Simulation summary

When CaSnCl₄ [C2/m] (+3.6% biaxial strain in the (100) plane, other dimensions held) is calculated with RS-DDH, the calculated bandgap energy is 4.8 eV.

When Y₃ScGa₂Se₆ [Cm] (+1.6% biaxial strain in the (100) plane) is calculated with HISS, the calculated bandgap energy is 0.0 eV.

We ran SOGGA on La₂Zn₅Al₃ [P-4m2] (at 3 GPa) and found that its calculated bandgap energy is 0.0 eV.

When RbTaP₂O₈ [C2/m] (+0.5% uniaxial strain along [001]) is calculated with DD-RSH-CAM, the calculated bandgap energy is 7.3 eV.

We ran hybrid DFT (HSE06) on HfTaNb [P3m1] and found that its calculated bandgap energy is 0.0 eV.

When Hf5ZrZn2O2 [Amm2] (at 4 GPa) is calculated with DFT (r2SCAN), the calculated bandgap energy is 0.0 eV.

When SrAg₂SeTe [P3m1] is calculated with hybrid DFT (HSE06), the calculated bandgap energy is 1.2 eV.

We ran hybrid DFT (HSE06) on Sn2GePb [P-6m2] (+1.6% biaxial strain in the (10-10) plane) and found that its calculated bandgap energy is 0.0 eV.

We ran optB88-vdW on Ir₂AgCu₃Al₂ [R3m] (-2% biaxial strain in the (0001) plane) and found that its calculated bandgap energy is 0.0 eV.

We ran DFT (r2SCAN) on Rb₂AgTlF₆ [C2/m] (+2% uniaxial strain along [100], other dimensions held) and found that its calculated bandgap energy is 1.0 eV.

We ran TM on Ga₂Al₂AsSb₃ [C2] (remark: doubtful: the cell isn't fully relaxed) and found that its calculated bandgap energy is 0.8 eV.

When Zn₂InSb₂ [I4/mmm] (+2.4% biaxial strain in the (110) plane, other dimensions held) is calculated with HSE12s, the calculated bandgap energy is 0.0 eV.

When BaFeSeO₆ [P312] (on the lattice of BaFeTeO6) is calculated with r²SCAN+SOC, the calculated bandgap energy is 0.8 eV.

We ran hybrid DFT (HSE06) on Li₉NSe₃ [Pm-3m] (on the lattice of Li9NS3) and found that its calculated bandgap energy is 3.2 eV.

When TaNb2Ni2Al7 [Cm] (+2% biaxial strain in the (100) plane) is calculated with DFT (LDA), the calculated bandgap energy is 0.0 eV.

When InGa3Al4N8 [P3m1] (+2.25% uniaxial strain along [0001]) is calculated with DFT (r2SCAN), the calculated bandgap energy is 1.5 eV.

We ran DFT-PBEsol on Na₂ScMnO₄ [P2/m] and found that its calculated bandgap energy is 0.0 eV.

When cubic CaSiO₃ perovskite (at 3 GPa) is calculated with DFT (r2SCAN), the calculated bandgap energy is 5.0 eV.

When CdI2-type HfSe₂ (+1.5% uniaxial strain along [0001]) is calculated with r²SCAN+D3(BJ), the calculated bandgap energy is 0.8 eV. Experimentally, unstrained HfSe2 (P-3m1) has a band gap of 1.13 eV.

We ran DD-r²SCANH on C₁₈H₁₀Cl₂As₂ [P2₁/c] and found that its calculated bandgap energy is 4.5 eV.

We ran HSEsol on FeNi2Ga [P4/mmm] and found that its calculated bandgap energy is 0.0 eV.

We ran HISS on Ta₂CrCo [P4/mmm] and found that its calculated bandgap energy is 0.0 eV.

We ran SCAN on CuGa₃As₂Se₂ [P-4m2] (remark: doubtful: the gap is so narrow that the bands may be crossed or inverted) and found that its calculated bandgap energy is 0.1 eV.

When Pt₂NiSi₃ [R3m] (-3% biaxial strain in the (11-20) plane, other dimensions held) is calculated with HISS, the calculated bandgap energy is 0.0 eV.

When C₈H₆Br₂N₂ [Pca2₁] is calculated with r²SCAN+rVV10, the calculated bandgap energy is 3.2 eV.

We ran hybrid DFT (HSE06) on Ag₂F₃ [R-3c] (started as R-3c) (remark: doubtful: the run may have ended in a false, metastable or unconverged electronic or spin state) and found that its calculated bandgap energy is 0.0 eV.

When ZnV₂O₆ [C2] (-3% uniaxial strain along [100]) is calculated with optB86b-vdW, the calculated bandgap energy is 2.4 eV. Measurements on ZnV2O6 (C2) find an optical gap of 2.09 eV (from a Tauc plot for an indirect gap, at an unstated temperature, by diffuse reflectance, on a powder).

When Ca2SiO4 [I4/mmm] (at 16 GPa) is calculated with hybrid DFT (HSE06), the calculated bandgap energy is 6.1 eV.

We ran MS-PBEl on LaCu3Al2 [P6/mmm] (on the lattice of LaAg3Al2) and found that its calculated bandgap energy is 0.0 eV.

When Ni₄AuIn [C2/m] (at 5 GPa) is calculated with vdW-DF-C09, the calculated bandgap energy is 0.0 eV.

When HfMoPtS6 [P3m1] is calculated with r²SCAN+D3(BJ), the calculated bandgap energy is 0.0 eV.

When PbAl₂ZrO₆ [R32] is calculated with DD-RSH-CAM, the calculated bandgap energy is 3.8 eV.